| Crystal | Space group | Case | Method | Remark | Result | experiment |
|---|---|---|---|---|---|---|
| V_O in a-In-Ga-Zn-O (In:Ga:Zn = 2:3:1) | - | mean over samples, Fermi level at the conduction band minimum, against ½O2 | HSE06 | a learned potential made the glass; not checked against measurements | combined formation (lowest) and long-range migration energy, E_f + Eb, in the +2 charge state 3.66 eV | - |
| an extra Sn atom in amorphous SiOₓ with x = 1.5 | - | Fermi level at mid-gap | r2SCAN+rVV10 on r2SCAN geometries | not checked against measurements; the glass is a bond-switching model; no lower charge was tried | minimum-energy charge state q 0.00 e | - |
| ordered Hf0.5Zr0.5O2 | P-1, no. 2 | C substituting for Zr (CZr), an ordered alloy | DD-RSH-CAM | this charge state isn't settled | closest carbon–oxygen distance, charge state +4 1.25 Å; C displacement from the ideal lattice site, charge state +4 1.48 Å; closest carbon–oxygen distance, charge state +3 1.25 Å; C displacement from the ideal lattice site, charge state +3 1.42 Å; closest carbon–oxygen distance, charge state 0 1.26 Å; C displacement from the ideal lattice site, charge state 0 1.32 Å | - |
| α-cristobalite SiO2(101) with 4.9 single silanols per nm² | - | etch step (*O)SiF3 + PF3(g) → *OPF2 + SiF4(g) (PF3 breaking the last Si-O back bond; once the site has reacted with 2 HF), 1.63 nm² cell | r2SCAN+rVV10 | - | ZPVE term in ΔEr (sep. reactants → sep. products) 0.00 eV | - |
| c-BN | - | interstitial F (F_{i}), charge +1, no free-carrier scattering, 1e20 defects/cm³ | r2SCAN + T-matrix and Boltzmann transport | this method missed its lab check on dopants that give free carriers; the defect's scattering is probably a little low | κL reduction at 300 K 45 %; thermal resistivity increment ΔW (300 K) 1.0 m K/kW | - |
| amorphous InGaZnO4 | - | Zn atom (bonded to 4 O; 2.36 Å from the defect) at interstitial H (charge -1; as a hydroxyl; nearest metals Zn at 2.4 Å, Ga at 2.4 Å, Zn at 2.7 Å, In at 3.1 Å and In at 3.3 Å) | LAK on r2SCAN geometries | such values missed their lab check; a learned potential made the glass; metals trap two of the electrons, and in HSE06 such forms are almost never as stable as charge +1; includes a lasting rearrangement of the glass; the sign means little, as η is near 1 | C_Q (e²qQ/h) of ⁶⁷Zn -22.1 MHz | - |
| the aqueous cleavage of the Si-C bond of SiF3-CH3 (a cluster model of a low-k organosilicate) by water (helped by NH3) | - | 3 further explicit waters, etchant at 1 mol/L, an alternative to the lowest path found, associative path | PBE0-D3(BJ)/SMD//B3LYP-D4 | this method missed its lab check | activation free energy at 25 °C (largest rise from the reactants or any earlier minimum) 141.2 kJ/mol | - |
| YAG (Y3Al5O12) | Ia-3d | B on Y's site | HSE06 | - | emission FWHM at 300 K for electron capture in charge state +1 0.79 eV | - |
| the reaction Si2H6* → 2 SiH3* on Si-terminated C54-TiSi2(111) precovered with 3.7 N(CH3)2 per nm² | - | 1.36 nm² cell | RPBE//rev-vdW-DF2 | an adsorbed state may be short-lived; it may split as it lands; the layer rearranges into a higher form than its reference, and a lower one may exist; the reactant is unbound in this method, so this means little | reaction barrier measured from the adsorbed reactant 1.67 eV | - |
| gas-phase dissociation CHCl=CHCl → CHClCCl + H | - | parent molecule: (Z)-1,2-dichloroethylene | ωB97M-V//ωB97X-D3(BJ) | not checked against measurements | bond dissociation energy (BDE) at 0 K 4.68 eV | - |
| gaseous SbI2⁺ | - | singlet, cation of: antimony diiodide | ωB97X-D3(BJ) | - | harmonic normal-mode frequency no. 1 of 3 counted from the lowest 76 cm-1; harmonic normal-mode frequency no. 2 of 3 counted from the lowest 257 cm-1; harmonic normal-mode frequency no. 3 of 3 counted from the lowest 264 cm-1 | - |
| bare a-HfO2 | - | reaction Hf* + CH3OH(g) → Hf(OCH3)* + H* (on O) at a top Hf atom (originally bonded to 5 O), 1.19 nm² cell | ωB97M-V//r2SCAN+rVV10 | not checked against measurements; one patch of a glass that a learned potential made | reaction energy for uptake of the ligand -2.49 eV | - |
| SiH2 adsorbed on bare α-Al2O3(0001) | - | coverage 0.73 per nm², reacted: split into Si (on O) and 2 × H (on Al), 2 Si-H bonds opened | r2SCAN+rVV10 | not checked against measurements; other products may be lower | adsorption energy of the reacted state relative to the gas-phase molecule (negative if exothermic) -3.56 eV | - |
| AlN | - | Re substituting for Al (ReAl) | r2SCAN with HSE06 band edges | spin-orbit coupling matters here, and is left out; less sure for a partly filled d or f shell; a charge may not be stable; an unsure finite-size correction; the host's gap may be too narrow | (4+/3+) CTL above the VBM 0.21 eV; (4+/3+) CTL below the CBM 5.39 eV | - |
| an isolated pair of neutral Br and I atoms | - | lowest electronic state found, spin-unrestricted | scalar-relativistic r2SCAN | - | net number of unpaired spins at a separation of 0.7 Å 0.00; net number of unpaired spins at a separation of 0.8 Å 0.00; net number of unpaired spins at a separation of 0.9 Å 0.00; net number of unpaired spins at a separation of 1 Å 0.00; net number of unpaired spins at a separation of 1.1 Å 0.00; net number of unpaired spins at a separation of 1.2 Å 0.00 | - |
| an O vacancy near the interface of amorphous HfO2 on amorphous InGa3Zn2O8 | - | 5.5 Å into the amorphous HfO2 from interface 2, at a site bonded to 4 Hf | HSE06 | one site in one model; shallow levels aren't counted; a nearby site is lower; a lower state of another sort isn't counted; a lower structure may be missing | charge state stable throughout the band gap of amorphous InGa3Zn2O8 2 e | - |
| 4H-SiC | P63mc | interstitial Si, net spin 1 μB at charge +1 and 0 μB at charge 0 | DD-r2SCAN | a lower state was found; one charge is never the lowest (negative U); such values missed their lab check | Franck–Condon relaxation energy in charge state +1 after a vertical transition from charge state 0 0.44 eV; Huang–Rhys factor on the q = +1 potential energy surface, starting from the q = 0 structure 6.5; effective harmonic phonon energy of the q = +1 potential energy curve in the +1/0 configuration coordinate diagram 60 meV; Franck–Condon relaxation energy in charge state 0 after a vertical transition from charge state +1 0.42 eV; Huang–Rhys factor on the q = 0 potential energy surface, starting from the q = +1 structure 6.2; effective harmonic phonon energy of the q = 0 potential energy curve in the +1/0 configuration coordinate diagram 61 meV | - |
| single Hf atom on unsupported 1H-phase WS2 monolayer with one W atom removed | - | - | RPBE on r2SCAN+rVV10 geometries | the same calculation in r2SCAN+rVV10 missed its lab check | binding energy at the most stable site, relative to the free atom (positive = bound) 12.39 eV; ΔE_min (ref. adatom on pristine sheet) -11.05 eV | - |
| zinc-blende BP | F-43m | Ta on B's site, neutral, 2 unpaired electrons, 1e20 defects/cm³ | r2SCAN + T-matrix and Boltzmann transport | this method missed its lab check; leaves out scattering by the defect's spin or reorientation | average phonon-defect scattering rate at 1.5 THz due to the mass difference only 1.4 ns⁻¹; average phonon-defect scattering rate at 2 THz due to the mass difference only 6.4 ns⁻¹; average phonon-defect scattering rate at 3 THz due to the mass difference only 140 ns⁻¹; average phonon-defect scattering rate at 4 THz due to the mass difference only 690 ns⁻¹; average phonon-defect scattering rate at 6 THz due to the mass difference only 79 ns⁻¹; average phonon-defect scattering rate at 8 THz due to the mass difference only 70 ns⁻¹ | - |
| clean CoSi2(111) surface with Si–Co–Si trilayer termination | - | Cl atom (bonded to Ti, and to Si of the surface; one of 2 alike) of intact adsorbed TiCl4, coverage 0.91 per nm² | r2SCAN+rVV10 | at best metastable, as a reacted form is lower | chlorine–titanium bond length 2.47 Å; Cl–Si bond length to the surface 2.25 Å; z coordinate relative to the highest non-hydrogen atom of the slab without adsorbate 2.1 Å | - |
| β-Ga2O3 | C2/m | Ge on Ga's site, tetrahedral Ga site, charge +1, no free-carrier scattering, 1e20 defects/cm³ | r2SCAN + T-matrix and Boltzmann transport | this method missed its lab check on dopants that give free carriers; the defect's scattering is probably a little low; the longest shear waves are probably too slow | mean phonon-defect scattering rate at 1 THz (force-constant perturbation only) 0.024 ns⁻¹ | - |
| adsorbate-free Ru (0001) facet | - | C atom (bonded to H and 2 C, and to 2 Ru of the surface; one of 2 alike) of intact adsorbed (2,4-dimethylpentadienyl)(ethylcyclopentadienyl)ruthenium, coverage 0.99 per nm² | r2SCAN on r2SCAN+rVV10 geometries | partly dissociated, with a bond stretched by over 18% | ground-state partial charge on C from Bader analysis -0.23 e; final-state Bader charge of C, including the core-hole charge -1.11 e; ΔN_Bader of the adsorbate (core-hole state minus ground state, overestimates charge transfer) 0.90; highest minus lowest initial-state C 1s core-level shift (CLS) among like atoms 0.07 eV | - |
| Hf0.5Zr0.5O2 + 12.5 at.% Y (cation basis), orthorhombic Pbca, antipolar, with 3.12% of O sites empty to balance the dopant charge | - | stress-free, one quasi-random Hf14Zr14Y4O62 cell | r2SCAN+rVV10 | - | effective coordination number (ECN) of Y 6.7; average bond length lav of Y 2.283 Å; effective coordination number (ECN) of Hf 6.6; average bond length lav of Hf 2.125 Å; effective coordination number (ECN) of Zr 6.6; average bond length lav of Zr 2.143 Å | - |
| single gas-phase pair of neutral Ar and Bi atoms | - | lowest electronic state found, positive if the Bi end is positive | scalar-relativistic r2SCAN | - | dipole moment function μ(R) at R = 0.7 Å -1.45 D; dipole moment function μ(R) at R = 0.8 Å -0.45 D; dipole moment function μ(R) at R = 0.9 Å -1.69 D; dipole moment function μ(R) at R = 1 Å -2.39 D; dipole moment function μ(R) at R = 1.1 Å -3.26 D; dipole moment function μ(R) at R = 1.2 Å -3.99 D | - |
| amorphous In-Ga-Zn-O (In:Ga:Zn = 1:1:2) | - | Zn atom (neighbours O at 1.88, 1.93 and 2.16 Å; H at 1.67 Å; nearest metal In at 3.00 Å; 1.67 Å from the defect) at interstitial H (charge -1; as H on metal; nearest metals Zn at 1.7 Å, Zn at 1.9 Å, In at 2.2 Å, Zn at 2.7 Å and Ga at 3.5 Å) | HSE06 ΔSCF on r2SCAN geometries | not checked against measurements; a learned potential made the glass; usually not the lowest form at this charge; without the cell's charged background, about 0.2 eV higher per unit of positive charge | zinc 2p core-level binding energy minus its mean value in the film without defects 0.01 eV | - |
| [Ag(C6H4N3)(H2O)] in aqueous solution | - | linear, singlet, ligand bound by 1 ring N; ligand, in any protonation state: benzotriazole | ωB97M-V/SMD//B3LYP-D4 with 12 explicit outer waters | - | total IAO charge of the explicit outer hydration shell -0.03 e | - |
| HCOOH on the fully Si–CH3 terminated Si(111) surface | - | coverage 0.87 per nm², intact | r2SCAN+rVV10 | - | minimum non-bonding separation of adsorbate H from surface C 2.27 Å; largest adsorption-induced change in C-O bond length -0.006 Å; largest adsorption-induced change in O-H bond length 0.005 Å; largest adsorption-induced change in C-H bond length 0.001 Å | - |
| Al3Lu | Pm-3m | Lu on Al's site paired with one Al vacancy | RPBE | the same calculation in r2SCAN missed its lab check on diffusion in compounds | E_mig 0.98 eV; diffusion activation energy Q, E_f + Em, stoichiometric composition at 300 °C 3.84 eV | - |
| the reaction CH3NHCH2CH2* → CH3NHCH2CH* + H* on Ni(111) | - | - | optB88-vdW//rev-vdW-DF2 | the same calculation in rev-vdW-DF2 missed its lab check | reaction barrier measured from the adsorbed reactant 0.61 eV | - |
| L10 CuAu | - | - | RPBE | the lattice has imaginary phonons at 295 K in one or more functionals | lattice constant a 2.907 Å; lattice parameter c 3.665 Å | a = 2.8, c = 3.67 Å (diffraction) |
| dissociation of adsorbed CH3C(CH2)N into CH2C(CH2)N* and H* on Si-terminated TaSi2(10-12) | - | - | RPBE//rev-vdW-DF2 | not checked against measurements; the surface itself rearranges | reaction energy relative to isolated adsorbed species, without coadsorbate interactions 0.30 eV | - |
| gas-phase dissociative electron attachment e⁻ + SiPhCl3 → SiCl3 + Ph⁻ | - | - | ωB97M-V//ωB97X-D3(BJ) | not checked against measurements | thermodynamic threshold energy at 0 K 3.33 eV | - |